compound  space group  expt.  theory  atomic volume [Å^3/atom]
Au2ThSi2  I4/mmm  -  LDA  18.4
Rb8K4AsP3  Imm2  -  GGA-PBEsol  37.9
Pt3Co  Pmmm  Pt3Co (Pm-3m): volume = 14.06 Å³/atom (diffraction)  MACE-MPA-0 (machine-learned potential)  14.7
Ba2CuO3  C2/m  -  MACE-MPA-0 (machine-learned potential)  17.5
zircon-type scandium orthovanadate  I41/amd  volume = 11.72 Å³/atom (diffraction)  PET-OMAD-S (machine-learned potential)  11.6
Ba3SrRh2H10  Pmm2  -  PET-OMat-S (machine-learned potential)  15.9
wolframite-type magnesium tungsten oxide  P2/c  volume = 11.00 Å³/atom (diffraction)  GGA-PBEsol  11.0
Ni2Pt  I41/amd  -  MEAM (force field)  12.3